Compound  Space group  Case  Functional  Remark  Average volume per atom [Å³/atom]  lab value
intermetallic ScTaMnCo  P4mm  -  PBE  -  15  -
MoZrCN  P4/mmm  -  PBE  -  11  -
orthorhombic silicon diselenide  -  -  PBE+D3(BJ)  -  27  volume = 28.25 Å³/atom (diffraction)
BaFe2P2O8  P-1  under uniaxial strain of +2.4% in the [010] direction  PBE  -  13  -
La4LuSc3O12  P-1  -1% uniaxial strain along [001]  PBEsol  -  13  -
Pt2Ni2SiGe3  Pm  +2% biaxial strain in the (001) plane  PBEsol  -  15  -
GeSn2SiO8  Cmm2  -  PBEsol  -  10  -
Cd2STe  P3m1  -  r²SCAN  -  30  -
Al2PBi  R-3m  (0001) plane strained biaxially by -2.4%  PBEsol  -  20  -
HfWO5 (hafnium tungsten oxide)  Pm  under uniaxial strain of +1.2% in the [001] direction  PBEsol  -  14  -
Hf4WC5  R-3m  +1% biaxial strain in the (0001) plane  PBEsol  -  12  -
MnNi3  Pm-3m  -1.6% biaxial strain in the (110) plane  MEAM (force field)  -  11  unstrained MnNi3 (Pm-3m): volume = 11.60 Å³/atom (diffraction)
BaAl2HfO6 (barium aluminum hafnium oxide)  P4/mmm  P = 7.5 GPa  r²SCAN  -  10  -
Ag2FeCrF7  Imma  -  PBE+U  -  14  -
CdHgS2  P3m1  -  PBEsol  -  25  -
Nb6CN2  P-3m1  (0001) plane strained biaxially by -1%  MACE-MPA-0 (machine-learned potential)  -  14  -
intermetallic ThRu2Sn2  I4/mmm  -  PBEsol  -  21  -
Hf3ZrS5Se3  Cm  (100) plane strained biaxially by +1%  PET-OMat-S+D3(BJ) (machine-learned potential)  -  23  -
TiPtSi (titanium platinum silicide)  F-43m  -  rSCAN  -  17  -
MnTi2O4 spinel  -  under uniaxial strain of +1% in the [001] direction  PBEsol  -  11  -
ZnHgTe2  R3m  -1% biaxial strain in the (0001) plane  PET-OMAD-S (machine-learned potential)  -  31  -
K2AgFeF6  Fm-3m  -2% uniaxial strain along [111]  CHGNet 0.3.0 (machine-learned potential)  not the ground state  17  -
NaBaIn3P4 (sodium barium indium phosphide)  P-43m  -  PBE+D4  -  29  -
Ba2ZrTiO6 (barium zirconium titanium oxide)  Fm-3m  (001) plane strained biaxially by +4.5%  PBE  -  15  -